crystal  space group  case  functional  volume [Å³/atom]  measured
rhombohedral Sb$_4$Te$_3$  R$\bar{3}$m, #166  +2.4% [0001] uniaxial strain  r²SCAN+D3(BJ)  32  unstrained Sb4Te3 (R-3m): volume 31.50 Å³/atom (293 K, diffraction)
rhombohedral Cd$_6$S$_5$Se  R3m, #160  -  GGA-PBEsol  25  -
tetragonal F  I4/m, #87  under an applied pressure of 2 GPa  vdW-DF-cx  13  -
hexagonal CuZnAs  P6$_3$mc, #186  -  PET-OMat-S (machine-learned potential)  18  -
tetragonal Mg$_6$SnAl  P4/mmm, #123  -  HSE  22  -
hexagonal TiPdGe  P$\bar{6}$2m, #189  -  PET-OMat-S (machine-learned potential)  16  volume 15.52 Å³/atom (293 K, diffraction)
triclinic Ir$_4$Al$_5$  P$\bar{1}$, #2  -  HSE  14  -
orthorhombic TiCuNi$_3$Al  Amm2, #38  -  SOGGA  12  -